Within DFT-LDA, ε-hafnium(II) hydride (I4/mmm) ((001) biaxial strain, ε = +0.8%) is found to have a volume per atom of 8 Å^3/atom. In experiments on unstrained HfH2 (I4/mmm), the volume is 8.77 Å³/atom (diffraction).

tetragonal ordered Ta0.5Nb0.5N (P4/mmm) was studied in r²SCAN+SOC (remark: doubtful), where its avg. Fermi velocity vF equals 8.440 10⁵ m/s.

wurtzite cadmium monosulfide was studied in rSCAN, where its calculated Eg^dir equals 1.653 eV. In experiments on CdS (P63mc), the band gap is 2.42 eV (wurtzite, at Γ).

Within DFT (PBEsol), tetragonal BeLiSb (P4/nmm) is found to have a volume per atom of 18 Å^3/atom. As measured, BeLiSb (P63mc) has a volume of 16.78 Å³/atom (diffraction).

GaN (gallium mononitride) was studied in DFT (PBEsol), where its elastic constant C33 equals 383.9 GPa, its elastic constant C44 equals 91.13 GPa, its VRH Poisson's ratio equals 0.263, its Vickers hardness predicted by an empirical model equals 16.14 GPa, its longitudinal wave velocity of the polycrystalline aggregate equals 7.376 km s⁻¹ and its transverse acoustic velocity vT in polycrystalline form equals 4.182 km s⁻¹. Experiment gives GaN (P63mc) a C33 of 398 GPa (single crystal, 300 K), a C44 of 105 GPa (298 K), a Poisson's ratio of 0.183 (298 K), a nanoindentation hardness of 15.5 GPa (wurtzite, 300 K), a longitudinal speed of sound of 8 km/s (wurtzite) and a transverse speed of sound of 4.44 km/s (from the single-crystal elastic constants).

Within DFT (PBEsol), AuGa2 (Fm-3m) (-1.5% uniaxial strain along [001]) is found to have a ρ(300 K) of 9 μΩ cm. As measured, unstrained AuGa2 (Fm-3m) has a resistivity of 12.9 μΩ cm (293 K, quoted from Jan and Pearson).

trigonal Sn2SrSi2 (P-3m1) was studied in DFT (PBEsol), where its volume per atom equals 26 Å^3/atom.

Within DFT (PBEsol), cubic ZnBa (Pm-3m) is found to have a density of states within about 0.2 eV of the Fermi energy of 0.750 states/eV per atom, an avg. Fermi velocity vF of 6.300 10⁵ m/s, a G_Hill of 18.65 GPa, a Young's modulus (Voigt–Reuss–Hill average) of 44.77 GPa, an elastic constant C11 of 44.91 GPa and an elastic constant C12 of 14.86 GPa.

Within DFT (PBEsol), SrCd2As2 (P-3m1) is found to have an a-axis length of 4.441 Å, a unit cell dimension c of 7.337 Å and a ρ of 6.125 g cm⁻³. Measurements on it find a = 4.46, c = 7.42 Å.

trigonal Mg2BaSb2 (P-3m1) was studied in DFT (PBEsol), where its volume per atom equals 32 Å^3/atom. In the lab, it shows a volume of 31.92 Å³/atom (diffraction).

L12 Co3Ta (Pm-3m) (ε_[001] = +2%, uniaxial) was studied in DFT (PBEsol), where its density of states within about 0.2 eV of the Fermi energy equals 0.996 states/eV per atom, its avg. Fermi velocity vF equals 2.512 10⁵ m/s, its free-carrier plasma energy averaged over all directions equals 4.367 eV, its unscreened plasma energy in the basal plane equals 4.359 eV, its c-axis Drude plasma frequency equals 4.383 eV and its ⟨ρλ⟩ (orientational average) equals 9.367 10⁻¹⁶ Ω m².

cubic VHf3N4 (Pm-3m) was studied in DFT (PBEsol) (remark: not the ground state), where its bulk modulus K equals 273 GPa.

tetragonal Al2TaW (P4/mmm) was studied in DFT (PBEsol), where its volume per atom equals 16 Å^3/atom.

BAlN2 (P3m1) was studied in DFT (PBE), where its hole conductivity effective mass (directional harmonic mean) equals 0.831 mₑ.

Within DFT (PBEsol), rhombohedral NaNCO (R3m) ((11-20) biaxial strain, ε = -1%) is found to have a strain energy Es of 0.744 meV per atom and an average of the two in-plane principal stresses (tension taken as positive) of -0.676 GPa.

rhombohedral Ca2N (calcium subnitride) (R-3m) ((0001) biaxial strain, ε = +0.75%) was studied in revPBE (remark: without LO-TO splitting), where its top zone-centre optical mode equals 387 cm^-1.